Formula, Space group, System, Method, Result, measured
trigonal Nb2Co8NiTi, "P3m1, No. 156", -, DFT (PBEsol), ΔHf -0.20 eV per atom, -
trigonal PbSb2O6 (lead metaantimonate), "P-31m, No. 162", +1.5% axial strain in the [1-100] direction, DFT (PBEsol), volume per atom 14.7 Å³ per atom, unstrained PbSb2O6 (P-31m): volume = 14.54 Å³/atom (diffraction)